r2SCAN run on ZrNbCN (P4/mmm, tetragonal), -1.5% uniaxial strain along [001], other dimensions held (remark: without LO-TO splitting) finished: top optical phonon = 581 cm⁻¹
MACE-MPA-0 (machine-learned potential) run on Ba3In2O3Se3 (Imm2, orthorhombic) (remark: without LO-TO splitting) finished: top optical phonon = 573 cm⁻¹
rVV10 run on Pb2TiSnO6 (P4mm) (remark: without LO-TO splitting) finished: top optical phonon = 787 cm⁻¹
MACE-MPA-0 (machine-learned potential) run on CsICl2 (R-3m), +3% shear strain between [0001] and [1-100] (remark: without LO-TO splitting) finished: top optical phonon = 258 cm⁻¹
PET-OMat-S (machine-learned potential) run on InGaAlP3 (indium gallium aluminum phosphide) (P3m1, trigonal) (remark: without LO-TO splitting) finished: top optical phonon = 426 cm⁻¹
PBEsol run on beta-tin nitride, +1% biaxial strain in the (0001) plane (remark: without LO-TO splitting) finished: top optical phonon = 744 cm⁻¹
PBEsol run on CdHgSe2 (cadmium mercury selenide) (P3m1, trigonal) (remark: without LO-TO splitting) finished: top optical phonon = 181 cm⁻¹
r2SCAN run on SnGe (tin germanide) (P6_3mc, hexagonal) (remark: without LO-TO splitting) finished: top optical phonon = 237 cm⁻¹
GFN1-xTB (tight binding) run on ZrTiSe4, sheet, -0.8% biaxial strain in its plane (remark: without LO-TO splitting) finished: top optical phonon = 246 cm⁻¹
PBEsol run on GeC3O8 (C2, monoclinic) (remark: without LO-TO splitting) finished: top optical phonon = 1205 cm⁻¹
PET-OMAD-S (machine-learned potential) run on intermetallic Ag5CuSn2 (Pmm2, orthorhombic) (remark: without LO-TO splitting) finished: top optical phonon = 168 cm⁻¹
PET-MAD-S 1.6 (machine-learned potential) run on intermetallic Th2Sn (I4/mcm, tetragonal), on the lattice of Th2Ge (remark: without LO-TO splitting) finished: top optical phonon = 199 cm⁻¹
SevenNet-0 (machine-learned potential) run on Sn2GeSiO8 (I-4, tetragonal) (remark: without LO-TO splitting) finished: top optical phonon = 810 cm⁻¹
r2SCAN run on KHgSb (potassium mercury antimonide) (P6_3mc, hexagonal) (remark: without LO-TO splitting) finished: top optical phonon = 131 cm⁻¹
AM05 run on hexagonal-diamond germanium, +1.6% uniaxial strain along [11-20] (remark: without LO-TO splitting) finished: top optical phonon = 283 cm⁻¹ [experiment: unstrained Ge (4-layer polytype, P63/mmc): highest zone-centre phonon 299 cm⁻¹ (powder, Raman)]
PBEsol+D3(BJ) run on WMoSe4 (P-6m2) (remark: without LO-TO splitting) finished: top optical phonon = 358 cm⁻¹